Y2Ni2In in P4/mbm by r²SCAN+rVV10 => net moment 0.0 μB per atom
L21 GaNbCo₂ by r²SCAN+rVV10 => largest atomic moment 1.17 μB, magnetisation 0.45 T, size of the spin polarisation at Fermi level 100 %, lead of parallel spins over the best other order 125 meV per magnetic atom [experimental value: saturation moment per atom 0.3475 μB]
BaMg2Se3 in Immm by the RPA on formation and cohesion (on r²SCAN's orbitals) => cohesive energy by the RPA 3.72 eV per atom, formation energy by the RPA -1.78 eV per atom
WTiN₂ in P4/mmm, no. 123, (001) facet by DFT (r2SCAN) (remark: perhaps lowered by a distortion) => surface energy 1.1 J/m²
α-iron sesquioxide in R-3c, no. 167 by the RPA on formation and cohesion (on r²SCAN's orbitals) => formation energy by the RPA -1.70 eV per atom, cohesive energy by the RPA 4.86 eV per atom [experimental value: formation enthalpy -824.2 kJ/mol (α, 298 K), cohesive energy 4.98 eV per atom]
rutile WO2 in P42/mnm by DFT (r2SCAN) => volume 11 Å³ per atom [experimental value: WO2 (P21/c): volume 11.09 Å³/atom (diffraction)]
SbO₅P in C2/c, no. 15 by the RPA on formation and cohesion (on r²SCAN's orbitals) => formation energy by the RPA -1.91 eV per atom, cohesive energy by the RPA 4.53 eV per atom
HgCuTe₂ in I-42d, no. 122, (116) facet by DFT (r2SCAN) => surface energy 0.3 J/m²
SnI₂Cl₂ in C2/c, no. 15, (31-2) facet by r²SCAN+rVV10 => surface energy 0.1 J/m²
AlNiSi₂ in Cmce, no. 64, spin polarization neglected by DFT (r2SCAN) => volume 14 Å³ per atom
BaMgO2 in P3121, (11-22) surface by DFT (r2SCAN) => surface energy 1.1 J/m²
Pt₂MgSi₂ in P2₁/m, no. 11 by DFT (r2SCAN) => energy of formation -0.7 eV per atom
TlSr₃N in P6₃/mmc, no. 194, (30-31) facet by r²SCAN+rVV10 => work function 2.7 eV
Mg₃BO₅H₂F in Pm, no. 6 by r²SCAN+rVV10 => shear modulus 66 GPa, Young's modulus 167 GPa
ordered Ba₀.₅Ca₀.₅Te₂ in P4/nbm, no. 125 by DFT (r2SCAN) => bulk modulus 35 GPa
BeBa₄Si₂N₆ in Fddd, no. 70, spin polarization neglected by r²SCAN+rVV10 => energy of formation -1.1 eV per atom
Al5Sb3Te3 in Pmm2 by DFT (r2SCAN) => net moment 0.0 μB per atom
GaMg₂SbO₆ in R3, no. 146 by hybrid DFT (HSE06) => calculated band gap 5.1 eV
ZnCo₈ in I4/mmm, no. 139 by DFT (r2SCAN) => volume 11 Å³ per atom
tetragonal perovskite VPbO₃ by r²SCAN+U => volume 14 Å³ per atom [experimental value: volume 13.49 Å³/atom (293 K, diffraction)]
TlMnF4 in C2/c by r²SCAN+U => density 6.14 g/cm³, energy above competing phases -30 meV/atom
Pt₇Sc₄Si₂ in Pbam, no. 55 by DFT (r2SCAN) => bulk modulus 178 GPa
CaBa₂O₃ in Fddd, no. 70, (011) facet by DFT (r2SCAN) => surface energy 0.5 J/m²
PbMgGa2N4 in I-42m by the RPA on formation and cohesion (on r²SCAN's orbitals) => cohesive energy by the RPA 3.87 eV per atom, formation energy by the RPA -0.254 eV per atom
V5Si3 in I4/mcm by DFT (r2SCAN) => energy of formation -0.6 eV per atom [experimental value: formation enthalpy -395 kJ/mol]
CeMnH4 in Cmcm by DFT (r2SCAN) (remark: the magnetic order is undecided) => net moment 0.0 μB per atom
FeNbO₄ (ferric niobate) in C2/m, no. 12 by derived from the RPA on the spins' coupling (on r²SCAN+U's orbitals) => lead of the best antiparallel order over parallel spins by the RPA 81 meV per magnetic atom
Ag2SiTe3 in Imm2 by r²SCAN+rVV10 => density 5.79 g/cm³, energy above competing phases 40 meV/atom, cohesive energy 3.16 eV/atom, states at Fermi level 0.12 per eV per atom
SrPdSn in Pnma, no spin by DFT (r2SCAN) => bulk modulus 63 GPa
ULaN₂ in R-3m, no. 166 by DFT (r2SCAN) => density 10.31 g/cm³, energy above competing phases -6 meV/atom, cohesive energy 6.33 eV/atom, states at Fermi level 0.43 per eV per atom
Cr2Te3 in P-31c by DFT (r2SCAN) => bulk modulus 45 GPa
SnRb₂O₂ in P2₁2₁2₁, no. 19 by DFT (r2SCAN) => energy to give off O2 6.52 eV per molecule, mass that the first step gives off as O2 3.7 %